First-principles data

According to r2SCAN+rVV10, CsNi3In5 in P6/mmm has a density of 6.41 g/cc, a ΔE vs. competing phases of 50 meV atom⁻¹, a cohesive energy per atom of 3.39 eV per atom and an electronic density of states at the Fermi level N(EF) of 0.31 per eV per atom.
As measured, LaAl3 (P63/mmc) has a density of 4.12 g/cm³ (X-ray density). At the DFT (r2SCAN) level, Ni3Sn-type LaAl3 in P63/mmc shows a density of 4.08 g/cc, a ΔE vs. competing phases of -29 meV atom⁻¹, a cohesive energy per atom of 4.16 eV per atom and an electronic density of states at the Fermi level N(EF) of 0.34 per eV per atom.
At the DFT (r2SCAN) level, Li7Ba6Cu3MgGe4Si2S24 in P1 shows a formation enthalpy of -1.37 eV per atom.
At the DFT (r2SCAN) level, Hf4Zr3SbO16 in P1 shows a density of 8.22 g/cc, a ΔE vs. competing phases of 67 meV atom⁻¹ and a cohesive energy per atom of 7.20 eV per atom.
At the DFT (r2SCAN) level, CaBe8N6 in C2/m shows a magnetic moment of 0.00 Bohr magnetons per atom.
At the DFT (r2SCAN) level, Zn2TiGe2O8 in Cmc21 shows a calculated direct gap Eg^dir of 3.01 eV.
At the HSE06, as a correction to r2SCAN+rVV10 level, the (010) face of Bi2O3(SeO4) in P21/c shows a HSE06 depth of the valence band maximum below the vacuum level of 8.50 eV and an electron affinity χ of the lowest-energy surface calculated with HSE06 of 6.51 eV.
According to DFT (r2SCAN), Na2SrLa2CdTe2O12 in P1 has a calculated band gap Eg of 3.54 eV.
According to DFT (r2SCAN), the (100) surface of HfNTe in P4/nmm (remark: perhaps lowered by a distortion) has a surface energy σ of 0.24 J/m².
According to r2SCAN+D4, the (001) surface of V2O5 in P4/n has an ionization potential (IP) of 8.56 eV.
According to DFT (r2SCAN), Sr10GaGe5 in I422 has a ΔE vs. competing phases of 48 meV atom⁻¹ and an electronic density of states at the Fermi level N(EF) of 0.57 per eV per atom.
According to DFT (r2SCAN), the HoScReOs3(11-23) surface in R3m has a surface energy σ of 2.50 J/m².
According to r2SCAN+U, CaNi3O6 in R-3 has a formation enthalpy of -1.42 eV per atom.
According to the RPA on formation and cohesion (on r2SCAN's orbitals), Ti2Re in P-3m1 has a cohesive energy E_coh from ACFDT-RPA of 5.98 eV per atom.
At the DFT (r2SCAN) level, Sr16Ca8NiTi23O72 in P4/mmm shows a calculated band gap Eg of 1.23 eV.
According to optB86b-vdW, PbAu8O3(SeO3)7 in P1 has a formation enthalpy of -0.47 eV per atom.
According to r2SCAN+rVV10, Cd14SnTe16 in I-42m has a calculated band gap Eg of 0.63 eV.
At the r2SCAN+U+rVV10 level, Hg2Co12Si16O41Cl8 in Cm shows a formation enthalpy of -2.28 eV per atom.
According to the study of adsorption in BEEF-vdW (on RPBE's structures), the (100) surface of Pt7Sn3 in C2/m has a standard deviation of the oxygen adsorption energy over the BEEF-vdW ensemble of 0.25 eV, a σ(E_ads) of CO from the BEEF-vdW ensemble of 0.19 eV and a BEEF-vdW error estimate for the adsorption energy of O relative to that of CO of 0.18 eV.
At the DFT (r2SCAN) level, a hydrogen interstitial in Mg3BN3 in P4/mmm shows a M_tot(host cell + one H atom) − M_tot(host cell) of 1 μB.
At the optB86b-vdW level, MoPoTe in P63mc shows a magnetic moment of 0.00 Bohr magnetons per atom.
According to HSE06 (on a learned potential's structures, which DFT didn't relax again where its forces were small, with any size correction from that potential's own relaxations, and in HSE06's lattice), Sn2Nb2O7 in C2/m (remark: here with no correction for the supercell's size) has a HSE06 diffusion barrier for interstitial copper along the most favourable path of 0.27 eV.
According to r2SCAN+U, Rb5CuPu6Cl36 in P3 (remark: the magnetic order is undecided) has a max. atomic moment of 3.40 μB, a magnetization of 0.00 T and an energetic preference for ferromagnetism over the lowest-lying alternative ordering of 0.0 meV per magnetic atom.
According to DFT (r2SCAN), ZrSiSb in P4/nmm has a formation enthalpy of -0.63 eV per atom.
At the DFT (r2SCAN) level, Co3Rh4Ge in I4/mmm shows an average volume per atom of 13.1 A^3/atom.
At the DFT-PBEsol level, LuTi30C31 in R-3 shows an average volume per atom of 10.0 A^3/atom.
At the hybrid DFT (HSE06) level, ordered Na3Sb0.5P0.5 in I41/amd shows a calculated band gap Eg of 1.23 eV.
According to HSEsol, Ba4SbI5 in C2/m has a magnetic moment of 0.00 Bohr magnetons per atom.
At the DFT (r2SCAN) level, Rb2Mg7Mo12O32 in R-3m shows an average surface energy γ_avg of the Wulff particle of 0.64 J/m², a percentage of total facet area from the dominant form in the equilibrium morphology of 66 %, a Wulff shape flatness of 4.32, an equilibrium crystal shape (ECS) elongation of 1 and a 5 nm particle formation energy of -2.253 eV per atom.
According to r2SCAN+rVV10, TaNi2Se3 in P21/m has a calculated band gap Eg of 0.00 eV.
At the DFT (r2SCAN) level, the CsPdPtGe2(001) surface in I-4m2 (slab: large) shows an E_ads(H) from r2SCAN of 0.42 eV, a ΔE_CO* (r2SCAN) of -0.37 eV and an E_ads(H) − E_ads(CO) (r²SCAN) of 0.79 eV.
As measured, PtGa (P213) has a formation enthalpy of -114.6 kJ/mol (298 K, direct synthesis calorimetry). According to DFT (r2SCAN), PtGa in P4/mmm has a formation enthalpy of -0.51 eV per atom.